Computed values

Mn2NiBe [P4/nmm, No. 129], (201) face
functional: r²SCAN
surface energy σ: 2.14 J/m²

Cs5NiO2(O2)2 [P-1, No. 2]
functional: r2SCAN+U
remark: the magnetic order is undecided
net spin moment: 0.08 μ_B/atom

rhombohedral perovskite KNbO3
functional: r²SCAN
shear modulus μ: 40 GPa
Young's modulus: 109 GPa

LiMg2AlS4 [I-42m, No. 121]
functional: r²SCAN
formation enthalpy: -1.56 eV atom⁻¹

Ba4InO [Cmcm, No. 63]
functional: r²SCAN
T_vis (daylight, 10 nm thick film): 43 %
quasi-static Q_LSPR (−ε1/ε2) at 633 nm: 0.08
reflectance R at λ = 633 nm: 45 %
reflectance contrast between polarisations at 633 nm: 3 points
mean interband contribution to Im ε between 800 and 2500 nm: 22.1
spectrally averaged (700–1350 nm) volume-normalised absorption of a small nanosphere in water: 7.5 μm² per μm³

Cs5V2Se6 [C2/m, No. 12], (010) face
functional: GGA-PBEsol
surface energy σ: 0.16 J/m²

HgGaAlGeP4 [P21, No. 4], temperature: 300, grain: 50
functional: HSE06
isotopically pure mean κL at 300 K (HSE06, BTE): 11.08 W/(m K)
HSE06-BTE ratio of four-phonon to total scattering for heat-conducting modes at T = 300 K: 11.7 %
κ-weighted median phonon MFP (HSE06, BTE, 300 K): 558.0 nm
fraction of bulk lattice thermal conductivity retained at a grain size of 50 nm at 300 K (HSE06): 23 %

CH [C2/c, No. 15], non-spin-polarized
functional: r2SCAN+rVV10
formation enthalpy: 0.03 eV atom⁻¹

NbP2 [Cmc21]
functional: Meep, on r2SCAN
wire-grid polarisation extinction ratio for 365 nm light: 43.5 dB
transmission of the wire grid at 365 nm: 61 %

BaCaSn6 [P4/mmm, No. 123]
functional: r²SCAN
bulk modulus B: 45 GPa

LuTiN2 [P4/nmm, No. 129]
functional: r2SCAN+rVV10, for the best-conducting or the mean polarisation
remark: above a zero of ε1 at 1.68 eV that is too damped to count
lowest plasmon excitation energy (polarization-averaged or polarized along the best-conducting direction): 14.29 eV

Al4ZrCN4 [R3m, No. 160]
functional: r²SCAN
ρ: 3.97 g/cm³
decomposition energy ΔEd (compound minus competing phases): 132 meV atom⁻¹
cohesive energy: 6.06 eV atom⁻¹

Sb3Se4 [C2/m, No. 12]
functional: r2SCAN+rVV10
plasma frequency along the a axis: 3.17 eV
Drude plasma frequency for E ∥ b: 2.01 eV
unscreened plasma frequency along c: 1.28 eV
intraband plasma frequency maximised over crystal directions: 3.19 eV

RbKNi4Co2O12 [C2/m, No. 12]
functional: r2SCAN+U
bulk modulus B: 76 GPa

MoO3 [P63/m, No. 176]
functional: r²SCAN
formation enthalpy: -2.02 eV atom⁻¹
observed: MoO3 (Pnma): formation enthalpy = -744.5 kJ/mol (powder, combustion calorimetry)

ScGaAs2 [Pmc21, No. 26]
functional: an optimally tuned hybrid (PBE-based, with a spin-orbit correction)
theoretical band gap indirectness (E_dir − Eg) from the optimally tuned hybrid: 0.33 eV

CuAuGaAlTe4 [I-4, No. 82], temperature: 600, bands: hse06, carriers: holes, doping: 19
functional: phonons at Γ and the response to a field (r2SCAN)
static relative permittivity supplied to AMSET: 13.5
effective energy of the polar optical phonons: 20 meV

CaCu2O2 [I41/amd, No. 141]
functional: r2SCAN+U
shear modulus μ: 33 GPa
Young's modulus: 90 GPa

PbAs2Te4 [P21/m, No. 11]
functional: r2SCAN+rVV10
bulk modulus B: 26 GPa

Ni2BeGa [Fm-3m]
functional: r²SCAN
theoretical energy gap: 0.00 eV

AgMgAuSiTe4 [I-4]
functional: HSE06
theoretical energy gap: 1.43 eV

Rh12Ag3In14 [P-3m1, No. 164]
functional: r2SCAN, with independent particles
film extinction coefficient at 193 nm: 1.95
n_film(193 nm): 2.08
absorber thickness for OD = 3 at λ = 193 nm: 54 nm

Ti2Co2SnSe [P-4m2, No. 115]
functional: r²SCAN
net spin moment: 0.00 μ_B/atom

MgSb3Te2 [P-3m1]
functional: r2SCAN+rVV10
spectral width of the hyperbolic region: 0.00 eV
chroma C*: 4
L*: 89
redness (a*): -4
CIELAB yellow-blue coordinate b*: -2
minimum plasma energy over polarizations: 3.85 eV